With HSE06 hybrid DFT, we obtain for tetragonal Sr2SnO4 [P42/ncm, #138] a computed smallest direct band-gap energy Eg,dir of 4.57 eV. Experiment gives Sr2SnO4 (Cmce) an optical gap of 4.6 eV (roughly, at an unstated temperature, by optical absorption).